Simulation summary

MS2 gives LiTi2O4 in I4_1/amd a N(E) within ~0.4 eV of E_F of 0.336 states/eV per atom.
PBEsol gives the P_Se defect in HfSeTe in P3m1 (substitution level 1/9) a N(E) within ~0.4 eV of E_F of 0.212 states/eV per atom.
PBEsol gives the F_O defect (next to 1 Si) in MoSiO4 in Cmmm (25% F-doped) a N(E) within ~0.4 eV of E_F of 0.384 states/eV per atom.
PBEsol gives the Sb_Pb defect in L12 Pt3Pb in Pm-3m (substitution level 1/8) a N(E) within ~0.4 eV of E_F of 0.367 states/eV per atom.
rev-vdW-DF2 predicts that Cl substituting for S (site 3 of 6) in MoReS3Se in Pm (16.7% Cl) has a N(E) within ~0.4 eV of E_F of 0.416 states/eV per atom.
PBE gives Ni in Fm-3m a N(E) within ~0.4 eV of E_F of 1.496 states/eV per atom, a spin polarization P close to the Fermi level of -65.13 % and a largest local spin magnetic moment μ_spin of 0.645 Bohr magnetons. Experimentally, it has an ordered moment of 0.62 μB (for Ni, neutron scattering).
PBEsol gives the neutral V_Si defect (next to 1 Ge and 3 Sn) in ordered Sn0.125Ge0.625Si0.25 in P3m1 (simulation box of 32 atoms) a N(E) within ~0.4 eV of E_F of 0.179 states/eV per atom.
PBE predicts that Y3Ti3Al2C2 in Cmm2 has a N(E) within ~0.4 eV of E_F of 0.676 states/eV per atom.
PBE gives the Ga_Si defect in A15 trichromium silicide (substitution level 1/8) a N(E) within ~0.4 eV of E_F of 0.690 states/eV per atom.
PBE gives Ag2CuAl3 in P3m1 a N(E) within ~0.4 eV of E_F of 0.314 states/eV per atom.
GFN1-xTB (tight binding) gives the neutral Si_Ge defect in ordered Ge0.125Si0.875 in R3 (simulation box of 32 atoms) a N(E) within ~0.4 eV of E_F of 0.240 states/eV per atom.
r2SCAN+D3(BJ) predicts that TaWS2Se2 in P3m1 has a N(E) within ~0.4 eV of E_F of 0.347 states/eV per atom.
r2SCAN gives the W_Ti defect in ZnTiIr2 in Fm-3m (12.5% W-doped) (remark: doubtful) a N(E) within ~0.4 eV of E_F of 0.349 states/eV per atom.
PBE gives Si4C3Ge in P-43m (remark: doubtful) a N(E) within ~0.4 eV of E_F of 0.126 states/eV per atom.
PBEsol predicts that MgCePd in P-62m has a N(E) within ~0.4 eV of E_F of 3.066 states/eV per atom, a spin polarization P close to the Fermi level of 48.27 % and a largest local spin magnetic moment μ_spin of 0.626 Bohr magnetons.
PBE predicts that GaAlNAs in R3m has a N(E) within ~0.4 eV of E_F of 0.143 states/eV per atom.